Bi<sub>2</sub>PbS<sub>4</sub> (R-3m, no. 166), neutral Bi vacancy by r²SCAN => change in total supercell magnetisation on introducing a vacancy 1 μ_B
NbO2(NO3) (P-1) by G₀W₀@r2SCAN => quasi-particle gap from single-shot GW 4.35 eV
Mg<sub>63</sub>N<sub>48</sub>SnZn<sub>8</sub> (P1, no. 1) by r²SCAN => V/N 12.5 Å^3/atom
HI<sub>2</sub>Y (P6<sub>3</sub>/mmc, no. 194) by the study of doping limits (r2SCAN+rVV10, against HSE06's band edges) => n-type Fermi-level pinning position below the conduction band edge 0.06 eV, Fermi-level limit for hole doping, measured upward from the top of the valence band 1.77 eV
chalcopyrite LiInSe2 (I-42d) by HSE06 => calculated bandgap 2.57 eV; vs experiment: LiInSe2 (Pna21): band gap = 2.85 eV
F<sub>6</sub>K<sub>3</sub>Lu (Ia-3, no. 206) by r2SCAN+rVV10 => net spin moment 0.00 μB/atom
orthorhombic tantalum(V) nitride by r2SCAN+rVV10 => V/N 12.7 Å^3/atom; vs experiment: volume = 12.73 Å³/atom (diffraction)
ZnSe<sub>2</sub>O<sub>5</sub> (zinc diselenite) (Pbcn, no. 60) by HSE06 => calculated bandgap 4.40 eV
YAuO2 (R-3m) by HSE06 with spin-orbit coupling where it matters, over all directions => average electron effective mass 0.39 mₑ
YAG (yttrium aluminum garnet) (Ia-3d, no. 230) by HSE06 => calculated minimum direct band gap 6.26 eV, calculated E<sub>g</sub>^SOC 6.24 eV; vs experiment: band gap = 6.5 eV (garnet, 298 K)
BaNbO<sub>7</sub>Re (R-3, no. 148) by r²SCAN => formation energy -2.57 eV/atom
CrMn<sub>2</sub>Mo<sub>2</sub>O<sub>12</sub> (Pbcn, no. 60) by HSE06 => calculated minimum direct band gap 2.25 eV